Measurements on Ag2Te (monoclinic beta phase, P21/c) find a = 8.162, b = 4.467, c = 8.973 Å (P21/c setting, on the paper's own axes). Measurements on unstrained Ag2Te (III, hessite, monoclinic, P21/c) find a density of 8.405 g/cm³ (298 K, natural mineral). GGA-PBE predicts that β-Ag2Te (biaxially strained by +1.5% in the (001) plane) has an a of 8.136 Å, a length of lattice vector b of 4.598 Å, a c lattice constant of 9.040 Å, a ρ_calc of 7.994 g cm⁻³, a ⟨dNN⟩ of 2.876 Å and a minimum first-shell coordination distance d_min of Ag of 2.852 Å. PBE+U gives V2AsO5 (I41/amd, #141) an a of 5.686 Å and a c lattice constant of 12.70 Å. GGA-PBE gives Ba2TiSnO6 (P4/mmm, #123) (under 9 GPa) an a of 4.033 Å, a c lattice constant of 8.029 Å, a ρ_calc of 6.832 g cm⁻³, a ⟨dNN⟩ of 2.149 Å, a minimum first-shell coordination distance d_min of Sn of 2.016 Å and a distance from Sn to its farthest first-shell neighbor of 2.082 Å. GGA-PBEsol predicts that ordered Sn0.5Si0.5O2 (P2, #3) (biaxially strained by +2.4% in the (010) plane) has an a of 5.877 Å, a length of lattice vector b of 5.144 Å, a c lattice constant of 8.603 Å, a ρ_calc of 4.079 g cm⁻³, a ⟨dNN⟩ of 1.721 Å and a minimum first-shell coordination distance d_min of Si of 1.625 Å. GGA-PBE gives PdNiGe2 (Pmn21, #31) (biaxially strained by +1.2% in the (001) plane) an a of 3.596 Å, a length of lattice vector b of 5.697 Å, a c lattice constant of 6.015 Å, a ρ_calc of 8.365 g cm⁻³, a ⟨dNN⟩ of 2.445 Å and a minimum first-shell coordination distance d_min of Pd of 2.438 Å. GGA-PBEsol predicts that In2AlAs3 (Cc, #9) (biaxially strained by +2% in the (010) plane) has an a of 7.423 Å, a length of lattice vector b of 12.46 Å, a c lattice constant of 7.423 Å, a ρ_calc of 4.938 g cm⁻³, a ⟨dNN⟩ of 2.535 Å and a minimum first-shell coordination distance d_min of As of 2.472 Å. Experiment gives unstrained Ge2As2Te5 (trigonal, P-3m1) a = 4.084, c = 17.01 Å and a density of 6.3 g/cm³ (X-ray density). rVV10 gives Ge2As2Te5 (P-3m1, #164) (biaxially strained by +1.2% in the (0001) plane) an a of 4.275 Å, a c lattice constant of 16.71 Å, a ρ_calc of 5.859 g cm⁻³, a ⟨dNN⟩ of 2.975 Å, a minimum first-shell coordination distance d_min of Te of 2.906 Å and a distance from Te to its farthest first-shell neighbor of 3.104 Å. GGA-PBE gives In3Sn (Cmmm, #65) (biaxially strained by -1.5% in the (010) plane) an a of 7.106 Å, a length of lattice vector b of 9.211 Å, a c lattice constant of 3.328 Å, a ρ_calc of 7.061 g cm⁻³, a ⟨dNN⟩ of 3.328 Å and a minimum first-shell coordination distance d_min of In of 3.328 Å. Experiment gives SiO2 (amorphous, quartz glass) at ambient pressure a density of 2210 kg/m³, or 2.21 g/cm³ (293 K). GGA-PBEsol predicts that SiO2 (Ima2, #46) (under 4 GPa) has an a of 9.526 Å, a length of lattice vector b of 8.310 Å, a c lattice constant of 4.845 Å, a ρ_calc of 2.081 g cm⁻³, a ⟨dNN⟩ of 1.609 Å and a minimum first-shell coordination distance d_min of O of 1.603 Å. r²SCAN predicts that SrTi2SnO6 (P4/mmm, #123) has an a of 3.916 Å, a c lattice constant of 7.839 Å, a ρ_calc of 5.499 g cm⁻³ and a ⟨dNN⟩ of 2.119 Å. DFT-LDA gives Cr2Nb2C3Si (P3m1, #156) an a of 3.006 Å, a c lattice constant of 21.75 Å, a ρ_calc of 6.906 g cm⁻³, a ⟨dNN⟩ of 2.129 Å, a minimum first-shell coordination distance d_min of Si of 2.499 Å and a distance from Si to its farthest first-shell neighbor of 3.185 Å. GGA-PBE predicts that HfZrNbN3 (P-3m1, #164) has an a of 3.193 Å, a c lattice constant of 15.61 Å, a ρ_calc of 9.748 g cm⁻³ and a ⟨dNN⟩ of 2.244 Å. GGA-PBEsol gives an isolated sheet of Sn2GeMgO4 (uniaxial ε = -0.8% along the shortest lattice translation) an a of 3.973 Å, a length of lattice vector b of 7.120 Å, a ⟨dNN⟩ of 2.027 Å, a thickness between the outermost atoms of 2.359 Å, a minimum first-shell coordination distance d_min of Ge of 2.009 Å and a distance from Ge to its farthest first-shell neighbor of 2.144 Å. GGA-PBE gives ordered In0.5Ga0.5N (Cm, #8) (under uniaxial strain of +1.5% in the [010] direction) an a of 12.54 Å, a length of lattice vector b of 3.437 Å, a c lattice constant of 8.018 Å, a ρ_calc of 6.345 g cm⁻³, a ⟨dNN⟩ of 2.022 Å and a minimum first-shell coordination distance d_min of Ga of 1.960 Å. PBE+U gives Gd3CrSb5 (P63/mcm, #193) an a of 9.241 Å and a c lattice constant of 6.302 Å. r²SCAN gives Zr2WMoN4 (Cm, #8) (biaxially strained by +0.5% in the (001) plane) an a of 12.77 Å, a length of lattice vector b of 3.006 Å, a c lattice constant of 5.106 Å, a ρ_calc of 9.583 g cm⁻³, a ⟨dNN⟩ of 2.209 Å and a minimum first-shell coordination distance d_min of Zr of 2.242 Å.